Computed values

- Sr2AlTaO6 (P4/mmm, No. 123), +0.5% [100] uniaxial strain: HSE06@PBE theoretical smallest direct gap 3.570 eV
- RbBa2PCl2 (P-6m2, No. 187): GW (G₀W₀@PBE) theoretical smallest direct gap 2.238 eV
- CuPt-ordered Ga2PAs (R3m): SCAN theoretical smallest direct gap 1.104 eV [experiment: GaP0.5As0.5 (alloy, F-43m): smallest direct gap = 2.04 eV (polycrystal, 1e+17 carriers per cm³, 300 K, electroreflectance)]
- BiTaO4 (Cmmm, No. 65): DFT-PBEsol theoretical smallest direct gap 1.693 eV [experiment: BiTaO4 (P-1): band gap = 3.06 eV (powder, UV-vis diffuse reflectance)]
- KInClBr (Amm2, No. 38): r2SCAN+rVV10 theoretical smallest direct gap 2.337 eV
- Cs4MgAs2Cl12 (R-3m), +1% biaxial strain in the (10-10) plane: DFT-PBEsol theoretical smallest direct gap 3.133 eV
- ordered Ga0.25In0.25Al0.5N (P4/mmm, No. 123), at 2 GPa: AM05 theoretical smallest direct gap 2.327 eV
- AlB2N3 (Imm2, No. 44), +1.5% shear, axes [010] and [001]: HSE06@PBE theoretical smallest direct gap 4.726 eV
- K2PdBr4 (P4/mmm, No. 123): DFT-PBEsol theoretical smallest direct gap 1.185 eV [experiment: optical gap = 1.82 eV (single crystal, 8 K, optical absorption)]
- RbLaHf2O6 (P4/mmm, No. 123): DFT-PBE theoretical smallest direct gap 3.617 eV
- ordered ScIn0.5Ga0.5O3 (Cm, No. 8): HSEsol theoretical smallest direct gap 4.405 eV
- Mg3ZnO4 (P4/mmm), -4.5% uniaxial strain along [001]: GW (G₀W₀@PBE) theoretical smallest direct gap 6.404 eV
- Tl3Al3P3SbAs2 (P31m, No. 157), at 8 GPa: B3LYP theoretical smallest direct gap 1.565 eV
- Ge5Si3 (Cm): mBJ theoretical smallest direct gap 1.254 eV
- MgGeO2 (P4/nmm, No. 129): DFT (LDA) theoretical smallest direct gap 2.110 eV
- La2LuAl3O9 (Cmmm): HSE06@PBE theoretical smallest direct gap 5.360 eV
- zircon-type YAsO4 (I4_1/amd, No. 141), +0.8% [100] uniaxial strain: DFT (LDA) theoretical smallest direct gap 3.547 eV
- SrCdF4 (P4/nmm, No. 129): GLLB-SC theoretical smallest direct gap 7.393 eV
- ordered In0.5GaAl0.5O3 (R3, No. 146), -4.5% (0001) biaxial strain: PBE+D3 theoretical smallest direct gap 3.150 eV
- Tl2O, atomically thin sheet, under an in-plane biaxial strain of -3%: DFT (r2SCAN) theoretical smallest direct gap 1.071 eV
- GeSi5 (Imm2), +3% uniaxial strain along [001]: GW (G₀W₀@PBE) theoretical smallest direct gap 1.645 eV
- wurtzite GaN (P6_3mc, No. 186), +1.2% (11-20) biaxial strain: GLLB-SC theoretical smallest direct gap 2.631 eV [experiment: unstrained GaN (wurtzite, P63mc): band gap = 3.4 eV (at Γ)]
- ordered Sc0.5Al0.5N (C2/m, No. 12): hybrid DFT (HSE06) theoretical smallest direct gap 2.881 eV
- rock-salt CaSe (Fm-3m, No. 225), +1.2% [111] uniaxial strain: TASK theoretical smallest direct gap 4.285 eV [experiment: unstrained CaSe (Fm-3m): smallest direct gap = 4.9 eV]